AgC2S2O6F6 (P-1): theory against experiment

Volume: calculated: r2SCAN+rVV10 13.15 Å³/atom; rev-vdW-DF2 13.56 Å³/atom; rVV10 13.77 Å³/atom; HSE06+D3(BJ) 14.01 Å³/atom; r2SCAN+D3(BJ) 13.51 Å³/atom | expt.: 13.86 Å³/atom (293 K, diffraction)
Highest zone-center phonon (calculated without LO-TO splitting): calculated: r2SCAN+rVV10 1266 cm⁻¹ | expt.: 1278 cm⁻¹ (Raman spectroscopy)